When Se in P3121, No. 152 is calculated with LDA, the C33 is 117.0 GPa, the C44 is 49.40 GPa and the Poisson's ratio (Voigt–Reuss–Hill average) is 0.225. In experiments on it, the C33 is 83.6 GPa (at room temperature, on a single crystal), the C44 is 14.8 GPa (trigonal, single crystal, 298 K) and the Poisson's ratio is 0.27.
When Chevrel-phase NdMo6Se8 is calculated with PBEsol, the net spin moment is 0.23 Bohr magnetons per atom.
We ran LDA on PtZn in P4/mmm, No. 123 (at the lattice parameters of NiZn) and found that its mean density of states in a window of roughly ±0.2 eV centred on E_F is 0.166 states/eV per atom and its mean magnitude of the group velocity on the Fermi surface is 13.74 10⁵ m/s.
When NbP in I41md (+1.6% biaxial strain in the (001) plane, other dimensions held) is calculated with PBEsol, the total energy per atom referenced to zero strain is 11.87 meV/atom and the half-trace of the in-plane stress tensor (compression negative) is 7.752 GPa.
We ran HSE06@PBE on Ge2HfN4 in Pm, No. 6 (ε_biax = +4.5% in the (010) plane) and found that its calculated VBM–CBM gap is 2.20 eV.
When InAl2P3 in P3m1, No. 156 is calculated with GFN1-xTB (tight binding), the volume is 23.1 Å³/atom.
We ran PET-OMat-S+D3(BJ) (machine-learned potential) on Rb5PH2 in P4/mmm, No. 123 and found that its C11 is 24.76 GPa, its C12 is 3.48 GPa, its C13 is 0.21 GPa, its C33 is 5.95 GPa and its C44 is -3.76 GPa.
When ZrMoRu2N2 in P4mm (at 8 GPa) is calculated with LDA (remark: doubtful), the d_min(Zr–first shell) is 2.132 Å and the maximum first-shell Zr–neighbour separation r_max is 2.132 Å.
We ran r²SCAN on CdZnS2 in Ima2, No. 46 and found that its maximum first-shell S–neighbour separation r_max is 2.542 Å.
We ran rVV10 on hexagonal GeSb4Te7 in P-3m1, No. 164 and found that its lattice constant a is 4.378 Å, its lattice parameter c is 23.94 Å, its volumetric mass density is 6.071 g/cm³ and its avg. NN distance r_NN is 3.073 Å. When GeSb4Te7 (P-3m1) is measured, a = 4.24, c = 23.8 Å (hexagonal layered 12-layer stack, powder X-ray diffraction) and the density is 6.503 g/cm³ (trigonal, calculated from lattice parameters).
When Pb2BiTaO6 in Fm-3m, No. 225 is calculated with HSE06, the calculated VBM–CBM gap is 1.56 eV.
We ran PBEsol on CoGe in P-3m1, No. 164 and found that its mean density of states in a window of roughly ±0.2 eV centred on E_F is 0.819 states/eV per atom, its spin polarization P close to the Fermi level is -43.96 % and its max. atomic spin moment m_s is 1.845 μ_B.
When a sheet of GaSe (biaxially strained in plane by +2.4%) is calculated with HSE06@PBE, the calculated VBM–CBM gap is 2.39 eV.
When PdNi7 in Pmmm (+0.75% biaxial strain in the (001) plane) is calculated with SevenNet-0 (machine-learned potential), the volume is 11.5 Å³/atom.
When Ag2CuSn in P3m1, No. 156 is calculated with PBE, the lattice constant a is 3.079 Å, the lattice parameter c is 9.092 Å, the volumetric mass density is 8.855 g/cm³ and the avg. NN distance r_NN is 2.789 Å.
When V3Fe3Co2 in P-4m2 is calculated with PET-OMat-S (machine-learned potential), the C44 is 98.23 GPa, the Poisson's ratio (Voigt–Reuss–Hill average) is 0.318, the aggregate compressional wave velocity V_P is 6.248 km s⁻¹, the transverse wave speed c_T in a polycrystalline solid is 3.230 km s⁻¹ and the Debye temperature from elastic wave velocities is 472.4 K.